r2SCAN+rVV10 predicts that Li2InBi (No. 225) has a mean atomic volume of 21.7 Å³/atom.
r2SCAN meta-GGA gives CuBe3BS5 (No. 20) a mean atomic volume of 14.3 Å³/atom.
r2SCAN+rVV10 gives KCdCl3 (No. 148) a mean atomic volume of 28.2 Å³/atom.
HSE06 hybrid DFT gives In7As3Te6 (No. 22) a mean atomic volume of 33.8 Å³/atom.
r2SCAN meta-GGA predicts that CaAuSi3 (I4mm) has a mean atomic volume of 18.5 Å³/atom.
r2SCAN meta-GGA predicts that LiGaO2 (Cm) has a mean atomic volume of 10.6 Å³/atom. When LiGaO2 (Pna21) is measured, the volume is 10.75 Å³/atom (diffraction).
r2SCAN meta-GGA gives ScTi2N3 (No. 71) a mean atomic volume of 10.0 Å³/atom.
r2SCAN+U predicts that MgTiTeO6 (No. 149) has a mean atomic volume of 11.2 Å³/atom.
r2SCAN meta-GGA predicts that PbW4O12 (No. 229) has a mean atomic volume of 13.4 Å³/atom.
r2SCAN+U predicts that Mn3H2F8 (No. 12) has a mean atomic volume of 11.9 Å³/atom.
HSE06 hybrid DFT predicts that CsGaSn24Ge4Sb4 (No. 216) has a mean atomic volume of 36.9 Å³/atom.
r2SCAN+rVV10 gives Y4AsTe3 (Pm-3m) a mean atomic volume of 27.8 Å³/atom.
r2SCAN meta-GGA gives YNiAl5 (No. 123) a mean atomic volume of 17.1 Å³/atom.
rev-vdW-DF2 gives MgHf2N2S2 (R-3m) a mean atomic volume of 15.1 Å³/atom.
HSE06 hybrid DFT predicts that InGa5N6 (P31m) has a mean atomic volume of 12.0 Å³/atom.
r2SCAN meta-GGA gives CoBO3 (No. 163) a mean atomic volume of 7.8 Å³/atom.
r2SCAN+rVV10 predicts that XeF2 (No. 139) has a mean atomic volume of 20.2 Å³/atom.
r2SCAN meta-GGA gives CsAuSi2Br6 (No. 205) a mean atomic volume of 34.2 Å³/atom.
HSE06 hybrid DFT predicts that SnTa2O6 (No. 60) has a mean atomic volume of 13.4 Å³/atom. In the lab, SnTa2O6 (Cc) shows a volume of 12.85 Å³/atom (diffraction).
r2SCAN meta-GGA gives NiTiTe2 (No. 164) a mean atomic volume of 20.7 Å³/atom.
DFT (PBEsol) gives Hg3In6P5S4 (No. 119) a mean atomic volume of 25.8 Å³/atom.
r2SCAN meta-GGA predicts that MgTi6N8 (No. 225) has a mean atomic volume of 9.8 Å³/atom.
r2SCAN meta-GGA gives V6O7 (No. 225) a mean atomic volume of 9.4 Å³/atom.
r2SCAN meta-GGA gives ZnGaON (No. 160) a mean atomic volume of 11.6 Å³/atom.